## Cd3Cs2KP3 (space group P4/nmm)
HSE06 hybrid DFT results
theoretical energy band gap: 1.2 eV

## BeCl4KLi (space group Ama2)
DFT (PBE) results
theoretical energy band gap: 5.7 eV

## H2InRb (space group I41/amd)
DD-r2SCANH with spin-orbit coupling results
theoretical energy band gap: 1.3 eV

## Au2Er7 (space group C2/c)
r2SCAN meta-GGA results
remark: 4f levels left out
theoretical energy band gap: 0.0 eV

## MgPt2Cd (space group P4/mmm)
r2SCAN meta-GGA results
theoretical energy band gap: 0.0 eV

## BiBrO2Ra (space group C2/m)
HSE06 hybrid DFT results
theoretical energy band gap: 4.6 eV

## B3Co2Ni (space group P21/m)
DFT (PBE) results
theoretical energy band gap: 0.0 eV

## M'-YTaO4 (space group P2/c)
HSE06 hybrid DFT results
theoretical energy band gap: 5.8 eV
measured: band gap = 5.1 eV (powder, absorption edge and luminescence excitation)

## PtSSi (space group Pca21)
DD-r2SCANH with spin-orbit coupling results
theoretical energy band gap: 1.8 eV

## As6Ti5 (space group P-31m)
r2SCAN meta-GGA results
theoretical energy band gap: 0.0 eV

## LaMgZn2 (space group Cmcm)
r2SCAN meta-GGA results
theoretical energy band gap: 0.0 eV
measured: LaMgZn2 (phase not stated): band gap = 0 eV (a metal, no gap)

## elpasolite CoF6KRb2
HSE06 hybrid DFT results
theoretical energy band gap: 5.5 eV

## CdKSb (space group P4/nmm)
HSE06 hybrid DFT results
theoretical energy band gap: 0.3 eV

## Co2MnO6W (space group R3)
r2SCAN+U results
theoretical energy band gap: 2.1 eV

## AuCuI6Rb2 (space group C2/m)
HSE06 hybrid DFT results
theoretical energy band gap: 1.1 eV

## CrO5Ti2 (space group Cmcm)
DFT (PBE) results
theoretical energy band gap: 0.0 eV

## HfMo5Si4 (space group Amm2)
DFT (PBE) results
theoretical energy band gap: 0.0 eV

## BeFI (space group P21/c)
HSE06+D3 results
theoretical energy band gap: 6.0 eV

## CaF6Li2Mg (space group P21)
HSE06 hybrid DFT results
theoretical energy band gap: 9.8 eV

## S6ScTlZr (space group C2/m)
HSE06 hybrid DFT results
theoretical energy band gap: 1.8 eV

## Ba4OP2 (space group I4/mmm)
HSE06 hybrid DFT results
theoretical energy band gap: 1.3 eV

## Li7NO2 (space group P63/mmc)
r2SCAN meta-GGA results
theoretical energy band gap: 3.1 eV

## BaCl4Cs2 (space group Pnma)
r2SCAN+rVV10 results
theoretical energy band gap: 4.7 eV

## yttrium(III) oxide (space group R-3c)
DD-r2SCANH with spin-orbit coupling results
theoretical energy band gap: 7.2 eV
measured: Y2O3 (Ia-3): band gap = 5.5 eV

## Li2ZnSiS4 (space group Pc)
HSE06 hybrid DFT results
theoretical energy band gap: 4.7 eV
measured: Li2ZnSiS4 (orthorhombic): band gap = 3.9 eV

## AlCl2NaSe (space group Ima2)
r2SCAN meta-GGA results
theoretical energy band gap: 4.0 eV

## cesium tetraiodogallate (space group I-4)
HSE06 hybrid DFT results
theoretical energy band gap: 3.6 eV

## H5O10P3 (space group P1), non-spin-polarized
r2SCAN+rVV10 results
theoretical energy band gap: 6.5 eV

## CGd5Ge3 (space group P63/mcm)
r2SCAN meta-GGA results
theoretical energy band gap: 0.0 eV

## CaLa2S4 (space group Pbam), start: r²SCAN
GW (G₀W₀@r2SCAN) results
theoretical energy band gap: 2.6 eV
measured: CaLa2S4 (Th3P4 type, I-43d): band gap = 2.7 eV (powder)

## Cs2PbO3 (space group Cmcm)
HSE06 hybrid DFT results
theoretical energy band gap: 3.0 eV

## MgPbSnSr3 (space group Pmc21)
HSE06 hybrid DFT results
theoretical energy band gap: 0.3 eV